When Hf2ZrV3N6 (No. 189) is calculated with PBEsol, the E_form is -1.3 eV atom⁻¹.
When Lu3O (No. 193) is calculated with TM, the calculated E_gap is 0.0 eV.
When RbNaAg2Se2 (No. 12) is calculated with HSE06, the E_form is -0.7 eV atom⁻¹.
When YSn2 (No. 63) is calculated with PBEsol, the cell volume per atom is 25 Å3/atom.
When Ti5Ni3Pd3Al (No. 44) (pressure: 6 GPa) is calculated with MS-PBEl, the density of states within about 0.4 eV of the Fermi energy is 1.009 states/eV per atom.
We ran rVV10 on COTe (No. 160) and found that its effective mass of electrons is 0.94 m_e.
When FeMn (No. 51) is calculated with LDA (remark: doubtful), the density of states within about 0.2 eV of the Fermi energy is 1.188 states/eV per atom and the average band velocity magnitude at E_F is 3.096 10⁵ m/s.
When CdZnSSe (No. 186) (biaxial ε_∥ = +2%, (10-10) plane) is calculated with HSE06, the calculated E_gap is 2.0 eV. Experimentally, Cd0.5Zn0.5S0.5Se0.5 (wurtzite, P63mc) has a band gap of 2.45 eV (film, 300 K, optical transmission).
We ran r2SCAN on Sr2FeZnO6 (No. 225) (pressure: 9 GPa) and found that its density of states within about 0.2 eV of the Fermi energy is 0.422 states/eV per atom, its spin polarization ratio near the Fermi energy is -84.79 % and its largest local magnetic moment (spin contribution) is 2.455 μ_B.
When La2NiCd4Ge2 (No. 139) is calculated with MACE-MPA-0 (machine-learned potential), the elastic stiffness c44 is 26.12 GPa, the ν_VRH is 0.263, the longitudinal sound velocity v_l (polycrystalline) is 3.529 km s⁻¹, the transverse acoustic velocity v_T in polycrystalline form is 2.001 km s⁻¹ and the Debye temperature from elastic constants is 229.1 K.
When Cu2ZnTiS2Se2 (Aem2) is calculated with PET-OMat-S (machine-learned potential), the isotropic shear modulus μ (Hill approximation) is 16.58 GPa, the Hill Young's modulus E_H is 45.83 GPa, the Γ-point frequency of the computational cell's topmost phonon branch is 350.6 1/cm, the energy relative to the ordered Fmm2 structure is 55.47 meV atom⁻¹, the ν_VRH is 0.382 and the longitudinal sound velocity v_l (polycrystalline) is 4.351 km s⁻¹.
When Y2MnPt3Si4 (No. 115) is calculated with PBEsol (remark: without LO-TO splitting), the highest optical phonon frequency at Γ is 402 1/cm.
When V5CrFe4 (P4/mmm) is calculated with rVV10 (remark: doubtful), the E_form is -0.2 eV atom⁻¹.
When Ag2LiSbTe4 (No. 121) is calculated with HSE03, the calculated E_gap is 0.5 eV.
We ran PET-OMAD-S (machine-learned potential) on Ti4W5 (P-3m1) (+1% biaxial strain in the (10-10) plane) and found that its cell volume per atom is 16 Å3/atom.
When TiAlMo5 (Fmm2) (at 3 GPa) is calculated with LDA, the density of states within about 0.2 eV of the Fermi energy is 0.706 states/eV per atom.
When POBr3 (Aem2) is calculated with LDA+U (remark: doubtful), the hole effective mass (harmonic mean over directions) is 2.060 m_e.
We ran rVV10 on Sn2VMo2Se10 (P-3m1) (on the lattice of Sn2VMo2S10) and found that its density of states within about 0.4 eV of the Fermi energy is 0.516 states/eV per atom, its spin polarization ratio near the Fermi energy is 19.52 % and its largest local magnetic moment (spin contribution) is 1.178 μ_B.
When LaKSeTe (No. 160) is calculated with DSH, the calculated minimum direct band gap is 3.522 eV.
We ran PBEsol on SnGeSeTe (No. 47) and found that its calculated E_gap is 0.0 eV.
When MgCo2O3 (C2/m) is calculated with PET-OMat-S (machine-learned potential), the isotropic shear modulus μ (Hill approximation) is 87.19 GPa, the Hill Young's modulus E_H is 219.4 GPa, the ν_VRH is 0.258, the longitudinal sound velocity v_l (polycrystalline) is 7.048 km s⁻¹, the transverse acoustic velocity v_T in polycrystalline form is 4.025 km s⁻¹ and the Debye temperature from elastic constants is 622.7 K.
We ran HSE06+D3 on CO2 (No. 136) (pressure: 4 GPa) (remark: without LO-TO splitting) and found that its highest optical phonon frequency at Γ is 2443 1/cm. As measured, CO2 (alpha-CO2 (cubic), Pa-3) has a highest zone-centre phonon of 2344 cm⁻¹ (film, 65 K, infrared transmission spectroscopy).
When Li2Ba2AsBi (P-6m2) (on the lattice of Li2Ba2SbBi) is calculated with PBE0, the calculated minimum direct band gap is 1.786 eV.
When La2FeNiO6 (R-3) is calculated with PBEsol, the density of states within about 0.2 eV of the Fermi energy is 0.479 states/eV per atom and the spin polarization ratio near the Fermi energy is -91.27 %.